Computed values

Formula, Space group, lab value, Theory, Remark, Result
intermetallic MnNbZn₆, P4/mmm, -, r2SCAN meta-GGA, -, calculated density 7.819 g/cc; avg. NN distance rNN 2.684 Å; lattice constant a 3.929 Å; lattice constant c 7.429 Å; Mn-site bond length averaged over the 12 nearest neighbours 2.702 Å
SrCaTi4O8, Amm2, -, r2SCAN meta-GGA, -, formation energy from the elements -3.19 eV atom⁻¹
Sn₄Pd₂CaSrSi₂, C2, -, r2SCAN+SOC, doubtful: it includes the strain energy of another functional's geometry, formation energy from the elements -0.35 eV atom⁻¹
HfSiS, P4/nmm, volume 16.52 Å³/atom (diffraction), DFT (PBEsol), -, cell volume per atom 16.3 Å3/atom